Computed values

[GGA-PBEsol] Zr3O (R-3c), +2.25% uniaxial strain along [11-20]: volume = 18 Å³/atom; vs measured: unstrained Zr3O (R-3c): volume 17.83 Å³/atom (diffraction)
[r²SCAN] CoPd3Sn4 (P-3m1): volume = 19 Å³/atom
[MS0] Sb4MnSe8 (R-3m), +2.4% biaxial strain in the (0001) plane: density of states within about 0.4 eV of the Fermi level = 0.394 states/eV per atom, spin polarisation near the Fermi level = 12.66 %, largest spin moment on one atom = 4.126 μB
[WC] MgLa2VO6 (R-3): net magnetic moment = 0.1 μB/atom